Calculated properties

ordered In0.5Ga0.5S0.5Se0.5 (P2/m), (100)-oriented surface, 18.9 Å film / HSE06 (remark: doubtful) / work function: 4.74 eV
B3N2As (R32) / GFN1-xTB (tight binding) (remark: doubtful: it relaxed to a cell whose proportions differ from the given one's by over 8%) / Hill-averaged shear modulus G_H: 40.53 GPa / Young's modulus (Voigt–Reuss–Hill average): 102.9 GPa / c11: 349.0 GPa / c12: 69.90 GPa
CaRu2CP (Cmcm), (100)-oriented surface, 3.8 Å film / PBEsol / specific surface energy: 1.74 J/m^2
GeSiN2O (Cc) / MS1 (remark: doubtful: it includes the strain energy of another functional's geometry) / E_f: -1.15 eV atom⁻¹
IrCo (R-3m), (0001)-oriented surface, 8.3 Å film / HSE06 (remark: doubtful: it includes the strain energy of another functional's geometry) / specific surface energy: 1.39 J/m^2
perovskite barium stannate / r2SCAN / mean atomic volume: 14.1 Å³ per atom [experiment: volume 13.87 Å³/atom (diffraction)]
Y2Pt3ZnGa4 (P-4m2), neutral Zn_Y, 30-atom cell, from the pure elements / BEEF-vdW (remark: doubtful: it includes the strain energy of another functional's geometry) / defect formation enthalpy ΔH_f: 3.01 eV
MgSnO3 (magnesium metastannate) (R3c), (11-20)-oriented surface, 7.9 Å film / TASK / VBM depth below vacuum: 6.91 eV
Hg3STe2 (I-4m2), (100)-oriented surface, 6.7 Å film / LAK / conduction band minimum below the vacuum level: 4.44 eV
Ag4Cu (I4/m), (110)-oriented surface, 13.4 Å film / HSE06 / work function: 4.01 eV
CuInGeO4 (Cc), Sn substituting for Ge, 1 in 4 / r2SCAN / ΔE_sub: 1.06 eV
NbAu2Ag (P4/mmm), (110)-oriented surface, 6.1 Å film / LDA (remark: doubtful: it includes the strain energy of another functional's geometry) / specific surface energy: 1.97 J/m^2
Mn4Fe3RuNi4Ga4 (P-43m) / HSE06 (remark: doubtful) / ΔE_mix vs. F-43m MnRuNiGa and F-43m MnFeNiGa: -79.88 meV/atom
Ru3Al2B2 (Cmmm), Ga_Al, 1 in 10 / HSE06 / DOS within ~0.4 eV of E_F: 0.235 states/eV per atom
NaCl-type neptunium monoselenide, (110)-oriented surface, 8.0 Å film / LDA / DOS within ~0.2 eV of E_F: 4.307 states/eV per atom / spin polarization around the Fermi energy: 90.67 % / maximum spin magnetic moment on a single atom: 3.816 μ_B
Ba3La3AsP2Se3 (Cm) / PBEsol / longitudinal wave velocity of the polycrystalline aggregate: 4.231 km/s / polycrystalline transverse sound velocity: 2.417 km/s / Debye temperature Θ_D from the average sound velocity: 254.4 K
NiAgCu2In8 (C222), Cd_Cu (next to 8 In and 2 Ni), 1 in 6 / r2SCAN / ΔE_sub: 0.47 eV
Ti2Ni5Pd (I4/mmm) / r2SCAN / ΔE_mix vs. Pm-3m TiPd3 and Pm-3m TiNi3: 36.66 meV/atom
TiHfZrTaSe8 (P2/m) / vdW-DF2 / DOS within ~0.4 eV of E_F: 0.449 states/eV per atom / ΔE_mix vs. P2/m TiHf2TaSe8 and P2/m TiZr2TaSe8: 0.245 meV/atom
CuAuSn (F-43m) / HSEsol / calculated band-gap energy: 0.00 eV
Fe2O3 (ferric oxide) (R-3c), Br_O, 1 in 24 / PBEsol (remark: doubtful) / ΔE_sub: 5.28 eV
FeIr4ZnGa2 (P4/mmm) / optPBE-vdW / DOS within ~0.4 eV of E_F: 0.435 states/eV per atom / spin polarization around the Fermi energy: -30.87 % / maximum spin magnetic moment on a single atom: 3.119 μ_B
FeTi2O5 (iron dititanate) (P-1), F_O (next to 2 Fe and 2 Ti), 1 in 20 / CAM-B3LYP (remark: doubtful) / calculated width of the largest electronic gap close to E_F: 3.819 eV
Ta4SnC2As (P-6m2), W_Ta (site 1 of 2), 1 in 16 / r2SCAN / DOS within ~0.4 eV of E_F: 0.380 states/eV per atom